formula  symmetry  case  method  remark  result  experiment
(100)-oriented CaMnSi surface  P4/nmm  film thickness 5.9 Å  SevenNet-0 (machine-learned potential)  -  surface energy σ 0.94 J m-2  -
La2Sc8AlInN12  C2/m  -  MACE-MPA-0 (machine-learned potential)  -  Hill shear modulus 99.37 GPa; E_Hill 248.7 GPa; maximum zone-centre vibrational frequency of the computational cell 600.4 cm^-1; polycrystalline Poisson's ratio ν (Hill average) 0.251; polycrystalline P-wave velocity 7.569 km/s; polycrystalline shear wave velocity 4.364 km/s  -
Heusler FeCo2Ge  Fm-3m  -  DFT (PBEsol)  -  E_form -0.19 eV/atom  formation enthalpy = -46 kJ/mol (give or take 0.022, at 298 K, by direct synthesis calorimetry)
(010)-oriented Cd3HgTe4 surface  Cm  film thickness 6.9 Å  DFT-LDA  -  ionization energy 5.50 eV  -
HfNb3O8  R-3m  -  WC  -  density of electronic states g(E) within roughly 0.4 eV on either side of the Fermi level 0.560 states/eV per atom  -
(010)-oriented Ti2SiGe surface  C2/m  film thickness 7.3 Å  DFT (PBE)  -  density of electronic states g(E) within roughly 0.2 eV on either side of the Fermi level 0.747 states/eV per atom  -
(101)-oriented platinous sulfide surface  P42/mmc  film thickness 18.1 Å  GLLB-SC  -  calculated direct gap Eg,dir 1.090 eV  bulk PtS (tetragonal, B17, P42/mmc): optical gap = 0.8 eV (polycrystal)
(110)-oriented aluminium antimonide surface  F-43m  film thickness 4.4 Å  HSE06@PBE  -  CBM depth below vacuum 3.44 eV  electron affinity = 3.6 eV (single crystal, (110) face, 300 K)
silicon(IV) oxide  -  film with its surfaces parallel to the (001) planes, thickness of about 9 Å, with substitution of the outermost O by S  DFT (PBE)  -  CBM depth below vacuum 4.22 eV  -
(11-20)-oriented CsRbH2 surface  R-3m  film thickness 4.3 Å  PBE+D4  -  ionization energy 3.14 eV  -
Sc2Ge2S5  P-3m1  2D form, 2-layer stack  DFT (PBE)  -  CBM depth below vacuum 4.97 eV  -
(111)-oriented fcc gold surface  -  film thickness 4.7 Å  revPBE  -  work function 5.12 eV  work function = 5.3 eV (single crystal, (111) face)
lithium calcium orthosilicate  I-42m  neutral calcium vacancy, 32-atom host supercell  DFT-LDA  -  total spin magnetic moment of the cell 1.997 μB; highest spin moment of any atom 0.206 μB  -
Ti5SiN8  I-4  neutral Si-on-Ti antisite (site 1 of 2), 28-atom cell, from the pure elements  LAK  doubtful: it includes the strain energy of another functional's geometry  formation energy E_f 0.61 eV  -
YAlGaN3  Cc  -  HSE06 hybrid DFT  doubtful: it includes the strain energy of another functional's geometry  formation energy referenced to the Cmc21 phases of YAl2N3 and YGa2N3 0.756 meV atom⁻¹  -
D03 Cu3Al  -  -  r2SCAN meta-GGA  doubtful: it includes the strain energy of another functional's geometry  E_form -0.18 eV/atom  Cu3Al (phase not stated): formation enthalpy = -16.8 kcal/mol (298 K)
(11-20)-oriented InAlN2 surface  R3m  film thickness 6.7 Å  HSE06@PBE  -  ionization energy 6.07 eV  -
Ga4As3P  P-43m  -  r2SCAN meta-GGA  -  volume per atom 22.1 Å3/atom  -
TiSnO4  I-4m2  -  HSE03  -  calculated band gap 3.63 eV  -
WPb2  P6222  -  DFT-LDA  doubtful: it includes the strain energy of another functional's geometry  E_form 1.08 eV/atom  -
FeCo3  P4/mmm  ruthenium incorporated on the cobalt sublattice (next to 12 Co), 1 of 24 replaced  r2SCAN meta-GGA  -  substitution energy E_sub 0.66 eV  -
GaAlNAs  R3m  tellurium incorporated on the arsenic sublattice, 1 of 7 replaced  SevenNet-0 (machine-learned potential)  -  substitution energy E_sub 0.33 eV  -
(001)-oriented Ga2Al2GeO8 surface  C2/m  film thickness 7.6 Å  DFT (PBEsol)  -  calculated band gap 1.33 eV  -
InGaAl4As4Sb2  Cm  -  DFT (PBEsol)  -  E_form -0.26 eV/atom  -
SrCaTi2O6  Fm-3m  -  optB88-vdW  -  compression modulus 182 GPa  -
(010)-oriented FeNiB2 surface  Pmn21  film thickness 20.8 Å  DFT (PBE)  doubtful  surface energy σ 2.41 J m-2  -
Cu2TlTe2  I4/mmm  nickel incorporated on the copper sublattice, 1 of 10 replaced  DFT-LDA  -  density of electronic states g(E) within roughly 0.4 eV on either side of the Fermi level 0.414 states/eV per atom  -
Zn3S2Se  Cm  neutral sulfur-on-selenium antisite defect, 24-atom supercell under +1.2% (11-20) biaxial strain ({110} of the parent cubic lattice), pure-element chemical potentials  DFT-LDA  doubtful: it includes the strain energy of another functional's geometry  formation energy E_f -0.26 eV  -
(100)-oriented GeSiO4 surface  Pmn21  film thickness 7.0 Å  PBE+D3(BJ)  -  ionization energy 6.92 eV  -
(100)-oriented hafnium(IV) oxide surface  P42/nmc  film thickness 8.8 Å  MS2  -  calculated direct gap Eg,dir 3.508 eV  bulk HfO2 (phase not stated): smallest direct gap = 5.9 eV
TaNb3C4  P-6m2  hafnium incorporated on the niobium sublattice (site 2 of 2), 1 of 12 replaced  DFT (PBE)  doubtful: it includes the strain energy of another functional's geometry  substitution energy E_sub -0.46 eV  -
elemental gallium  Cmce  neutral native gallium interstitial, 32-atom host supercell  optB88-vdW  -  density of electronic states g(E) within roughly 0.4 eV on either side of the Fermi level 0.304 states/eV per atom  -